Computed values

According to SCAN, Cu<sub>2</sub>MnSn [Cmcm] has a magnetic moment of 1.01 μ_B/atom. Experimentally, Cu2MnSn (Fm-3m) has a saturation moment per atom of 1.02 μB.
At the PBEsol level, Sr4RuIrO8 [C2/m] (-3% biaxial strain in the (010) plane) (remark: doubtful) shows a magnetic moment of 0.00 μ_B/atom.
According to PBE, RuCo<sub>2</sub>MnNi<sub>4</sub> [P-4m2] has a magnetic moment of 1.14 μ_B/atom.
According to r²SCAN, W<sub>3</sub>Mn [R-3m] (in the W<sub>3</sub>Re lattice) has a magnetic moment of 0.63 μ_B/atom.
At the r²SCAN level, Mn<sub>3</sub>AsF<sub>12</sub> [Im-3m] shows a magnetic moment of 0.88 μ_B/atom.
At the HSE03 level, TiVO<sub>4</sub> [I-4m2] (initial space group I-4m2) shows a magnetic moment of 0.17 μ_B/atom.
At the AM05+U level, MgMnTe2 [P-4m2] shows a magnetic moment of 0.00 μ_B/atom.
At the WC level, TiNbCo<sub>4</sub> [F-43m] shows a magnetic moment of 0.00 μ_B/atom.
At the PBE level, Co<sub>2</sub>Ge [Pnma] (+2% (010) biaxial strain, out-of-plane dimension fixed) shows a magnetic moment of 0.40 μ_B/atom.
At the PBEsol level, FePt<sub>2</sub>Cu [Pmmm] shows a magnetic moment of 0.00 μ_B/atom.
At the MS2 level, AuMn [Pm-3m] (remark: not the ground state) shows a magnetic moment of 2.15 μ_B/atom.
According to revPBE, CrFeB<sub>2</sub> [I4<sub>1</sub>md] (+2% [110] uniaxial strain) has a magnetic moment of 0.52 μ_B/atom.
According to r²SCAN, Co<sub>5</sub>Ni<sub>2</sub>SiGe<sub>3</sub> [P-6m2] (at 6 GPa) has a magnetic moment of 0.42 μ_B/atom.
At the PBE+U level, Na<sub>2</sub>CrV<sub>3</sub>O<sub>8</sub> [P1] shows a magnetic moment of 0.00 μ_B/atom.
At the LAK level, MnFe<sub>2</sub>Pt<sub>3</sub>Ni<sub>6</sub> [Pmm2] (biaxially strained by +2.4% in the (100) plane) shows a magnetic moment of 1.35 μ_B/atom.
According to PBE+U, YVO<sub>3</sub> [Pm-3m] (remark: not the ground state) has a magnetic moment of 0.40 μ_B/atom.
According to PBE+U, Gd<sub>12</sub>Ni<sub>6</sub>In [Im-3] has a magnetic moment of 4.65 μ_B/atom.
At the r²SCAN level, IrCo<sub>2</sub>NiAl<sub>4</sub> [P4/mmm] shows a magnetic moment of 0.14 μ_B/atom.
According to LDA, Bi2MnFeO6 [R3] (+3% biaxial strain in the (0001) plane, other dimensions held) has a magnetic moment of 0.70 μ_B/atom.
At the LDA level, VSnSe2S2 [P3m1] shows a magnetic moment of 0.17 μ_B/atom.
According to PBEsol, MnCoNiAl [P4mm] (under +2.25% shear between [110] and [001]) has a magnetic moment of 1.13 μ_B/atom. Experiment gives unstrained MnCoNiAl (alloy, Pm-3m) a saturation moment per atom of 1.225 μB (magnetometry).
At the PBE level, Mn<sub>2</sub>Co<sub>4</sub>InAl [R-3m] shows a magnetic moment of 1.04 μ_B/atom.
At the PBE level, fcc Co shows a magnetic moment of 1.69 μ_B/atom. Experiment gives Co (Fm-3m) a saturation moment per atom of 1.7 μB (fcc, approximate value).
At the PBE level, Sr2RuSnO6 [I4/m] (at 2.5 GPa) shows a magnetic moment of 0.20 μ_B/atom.